Simulation summary

HfTaC2(110) (P4/mmm, tetragonal) (film 4.5 angstroms in thickness) was studied in DFT (PBEsol), where its N(E) within ~0.2 eV of EF equals 0.288 states/eV per atom. Within DFT (r2SCAN), ilmenite-type zinc metagermanate(11-20) (film 7.5 angstroms in thickness) is found to have an EA of 4.88 eV. t-tellurium(0001) (film 6.0 angstroms in thickness) was studied in PET-MAD-S 1.6 (machine-learned potential), where its surface formation energy equals 0.34 J m-2. Within DFT (PBE), the (010) surface of Pd2GeSi (Pmc21) (6.3 Å film) is found to have an electron work function of 4.30 eV. Within DFT (PBEsol), the (010) surface of Ni2GeSi (P21/m) (6.7 Å film) is found to have an average distance from each atom to its closest neighbor of 2.266 Å, a slab thickness between the outermost nuclei of 5.231 Å and a closest atom–atom distance of 2.234 Å. Within r2SCAN+rVV10, marcasite-type ruthenium diphosphide(110) (film 7.7 angstroms in thickness) is found to have an electron work function of 4.93 eV. Within DFT (PBEsol), CaHfIrZn(110) (F-43m, cubic) (film 9.4 angstroms in thickness) is found to have a N(E) within ~0.2 eV of EF of 0.931 states/eV per atom. The (010) surface of TaWMoP3 (Amm2) (9.7 Å film) was studied in DFT (PBEsol), where its electron work function equals 4.51 eV. K2Mg2SbAs (Imma, orthorhombic) was studied in SevenNet-l3i5 (machine-learned potential), where its shear sound speed (polycrystalline) equals 2.018 km s⁻¹ and its ΘD (elastic) equals 214.3 K. Within HSEsol, Cs3Rb3O2Br2 (Fmmm, orthorhombic) is found to have a calculated band gap of 1.32 eV. Ta4WC5 (Immm) was studied in PET-OMat-S (machine-learned potential), where its E_f equals -0.45 eV per atom. Within hybrid DFT (HSE06), Ga2AlSb3(100) (Imm2, orthorhombic) (film 8.7 angstroms in thickness) is found to have an ionization energy of 5.03 eV. Experiment gives SiC (R3m) a volume of 10.33 Å³/atom (diffraction). carborundum (R-3m, rhombohedral) was studied in DFT (PBE), where its volume per atom equals 11.1 Å3/atom. Within DFT (PBEsol), 2H-gallium(III) antimonide(11-20) (film 6.5 angstroms in thickness) is found to have a surface formation energy of 0.51 J m-2. Within DFT (PBE), Ti substituting for V in calcite-type VBO3 (R-3c) (1 in 8) (remark: doubtful: it includes the strain energy of another functional's geometry) is found to have a substitution energy E_sub of -1.60 eV. Ru2Al3(001) (I4/mmm, tetragonal) (film 14.3 angstroms in thickness) was studied in BLYP (remark: doubtful), where its N(E) within ~0.2 eV of EF equals 0.214 states/eV per atom. Within DFT (PBEsol), the (010) surface of Ga2AlAs3 (Cmc21) (10.4 Å film) is found to have a surface formation energy of 0.59 J m-2. Within DFT (PBE), HfZrCN (P3m1) is found to have a bulk modulus K of 233 GPa. dilithium cyanamide(100) (I4/mmm, tetragonal) (film 3.7 angstroms in thickness) was studied in DFT (PBE), where its average distance from each atom to its closest neighbor equals 1.536 Å, its slab thickness between the outermost nuclei equals 1.659 Å and its closest atom–atom distance equals 1.237 Å. Within DFT (PBE), rock-salt lanthanum monoselenide(001) (film 12.2 angstroms in thickness) is found to have an average distance from each atom to its closest neighbor of 3.009 Å, a slab thickness between the outermost nuclei of 9.524 Å and a closest atom–atom distance of 2.952 Å. When bulk SiO2 (P42/mnm) is measured, the optical gap is 8.75 eV (single crystal, 290 K, optical absorption threshold). The (001) surface of stishovite (SiO2) (P42/mnm) (8.1 Å film) was studied in HSE06@PBE, where its calculated band gap equals 4.40 eV. vanadium(III) oxyfluoride (R-3m, rhombohedral) was studied in DFT (PBEsol), where its cell length a equals 3.351 Å and its unit-cell parameter c equals 17.62 Å. Within DFT (PBEsol), a neutral F vacancy in a sheet of SrBiS2F (20-atom cell) (remark: doubtful) is found to have an electron work function of 3.52 eV. Ga4AlP2As3 (Cm, monoclinic) was studied in DFT (PBEsol), where its directionally averaged hole effective mass (harmonic mean) equals 0.171 m_0.